Calculated properties

compound  space group  case  functional  remark  result  experimental value
BiIO4  Pca21  Se_O center (site 2 of 4), 1 in 16  B3PW91  -  calculated largest gap near E_F 3.183 eV; calculated electronic gap between occupied and empty levels 3.183 eV  undoped BiIO4 (Pca21): optical gap 3.2 eV (powder, indirect, hydrothermal 24 h, 30 nm crystallites, diffuse reflectance Tauc plot)
Ta2Al  I41/amd  N_i⁰ center, 24-atom cell  HSE06 hybrid DFT  -  density of states within about 0.4 eV of the Fermi energy 0.362 states/eV per atom  -
Ru2Co2NiAl5  R-3m  -  r2SCAN meta-GGA  -  volume 12.2 Å^3/atom  -
(1 0 0)-oriented ZrTiN surface  Pmn21  7.9 Å film  r2SCAN meta-GGA  -  density of states within about 0.2 eV of the Fermi energy 0.820 states/eV per atom  -
Mn4Rh3AuSb4  P-43m  -  DFT-LDA  doubtful: it includes the strain energy of another functional's geometry  energy relative to the composition-weighted average of MnRhSb and MnAuSb in their F-43m forms -22.37 meV atom⁻¹  -
(11-20)-oriented AgAlSe2 surface  P3m1  3.7 Å film  DFT (PBEsol)  -  electron affinity χ 3.38 eV  -
Fr2Ag2HfSe4  C2  Pt_Ag center (site 1 of 2), 1 in 8  DD-RSH-CAM  -  calculated electronic gap between occupied and empty levels 2.082 eV; total spin magnetic moment of the cell 1 μB; largest atomic spin magnetic moment 0.562 μB  -
SrCaAu2Ga2  P-3m1  (11-20) surface, 9.1 Å film  rev-vdW-DF2  -  vacuum work function 3.51 eV  -
Zr3Co2Ga4  P-6  Mn substituting for Co (next to 3 Ga and 6 Zr), 1 in 6  HSE06 hybrid DFT  -  density of states within about 0.4 eV of the Fermi energy 0.286 states/eV per atom  -
Sc2TaNbO8  Immm  -  WC  -  harmonic average of the effective mass of holes over crystal directions 2.084 m0  -
BaMg2Bi2  I4/mmm  -  PET-OMAD-S (machine-learned potential)  -  volume 31.5 Å^3/atom  BaMg2Bi2 (P-3m1): volume 33.63 Å³/atom (diffraction)
Ruddlesden-Popper SrSm2Al2O7  -  -  r2SCAN meta-GGA  -  formation enthalpy -3.42 eV per atom  -